* Ga3AlO6 in Cm, #8, (100) biaxial strain, ε∥ = +1%, ε⊥ = 0: DFT-PBE mean nearest-neighbour distance 1.888 Å, shortest center-to-vertex distance in the O coordination polyhedron 1.866 Å, maximum first-shell O–neighbour separation r_max 2.121 Å
* PbCd4Se5 in Imm2: PET-OMAD-S (machine-learned potential) atomic volume 30.0 Å³ per atom
* MgZn3O4 in P3m1, #156, +0.5% equibiaxial strain in (11-20): rigid-ion Morse (force field) atomic volume 11.8 Å³ per atom
* CoNi2TeO6 in R3, #146: DFT-PBE atomic volume 10.8 Å³ per atom
* Pb3STe2 in I4/mmm, #139: MACE-MPA-0 (machine-learned potential) softest optical mode frequency at q = 0 (negative if unstable) -83.17 cm^-1
* rocksalt RbCl in Fm-3m, #225, +3% equibiaxial strain in (001): DFT-PBEsol atomic volume 36.9 Å³ per atom [measured: unstrained RbCl (Fm-3m): volume 35.63 Å³/atom (diffraction)]
* SnGe2Te3 in P1, #1, P1 configuration, 56% heteroatomic pairs: DFT-HSE06 (remark: doubtful: it includes the strain energy of another functional's geometry) E − E(Cm ordering) 5.006 meV atom⁻¹
* O3-KCrS2, -2.4% equibiaxial strain in (0001): DFT (LDA) maximum site-projected spin moment 2.873 Bohr magnetons [measured: unstrained KCrS2 (R-3m): ordered moment 3.04 μB (for Cr, powder neutron diffraction)]
* PbZnSe2 in R3m, on the lattice of PbCdSe2: rev-vdW-DF2 mean nearest-neighbour distance 2.654 Å, ⟨d⟩ from the Zn site to its 4 NNs 2.569 Å
* WMo3S8 in Cm, #8, uniaxial strain ε = +1.5% along [001]: PBE+D3(BJ) calculated lowest direct bandgap 1.398 eV
* Sc5BN6 in P3m1: DFT-PBE calculated lowest direct bandgap 1.919 eV
* In5P3As2 in R3m, #160, -1.2% equibiaxial strain in (0001): DFT-PBEsol lattice constant a 4.166 Å, c lattice constant 52.03 Å, density 5.204 g/cm3, mean nearest-neighbour distance 2.555 Å, shortest center-to-vertex distance in the P coordination polyhedron 2.542 Å, maximum first-shell P–neighbour separation r_max 2.549 Å